{"compound": "wurtzite InN", "space_group": "P63mc", "system": "+3% biaxial strain in the (10-10) plane, other dimensions held", "observed": "InN (F-43m): highest zone-centre phonon 457 cm⁻¹ (film, Raman scattering)", "method": "GFN1-xTB (tight binding)", "remark": "without LO-TO splitting", "top optical phonon [cm-1]": 408}
{"compound": "CsSb₄F₁₃", "space_group": "I4̄, #82", "method": "DFT-PBEsol", "remark": "without LO-TO splitting", "top optical phonon [cm-1]": 557}
{"compound": "TaSi", "space_group": "Fm-3m", "method": "DFT (r2SCAN)", "remark": "without LO-TO splitting", "top optical phonon [cm-1]": 363}
{"compound": "Mo-Pt-Ni compound MoPtNi", "space_group": "Imm2, #44", "method": "DFT (LDA)", "remark": "without LO-TO splitting", "top optical phonon [cm-1]": 236}
{"compound": "InGa₃Sb₄ (indium gallium antimonide)", "space_group": "R3m, #160", "system": "under 8 GPa", "method": "PET-OMat-S (machine-learned potential)", "remark": "without LO-TO splitting", "top optical phonon [cm-1]": 242}
{"compound": "rock-salt aluminium arsenide", "observed": "AlAs (zinc blende, F-43m): highest zone-centre phonon 363 cm⁻¹ (Raman)", "method": "GFN1-xTB (tight binding)", "remark": "without LO-TO splitting", "top optical phonon [cm-1]": 230}
{"compound": "NiRu", "space_group": "P4/mmm", "method": "WC", "remark": "without LO-TO splitting", "top optical phonon [cm-1]": 231}
{"compound": "BaTiO3", "space_group": "Amm2", "system": "+2.4% biaxial strain in the (100) plane", "observed": "unstrained BaTiO3 (Amm2): highest zone-centre phonon 532 cm⁻¹ (Raman scattering)", "method": "DFT-PBEsol", "remark": "without LO-TO splitting", "top optical phonon [cm-1]": 553}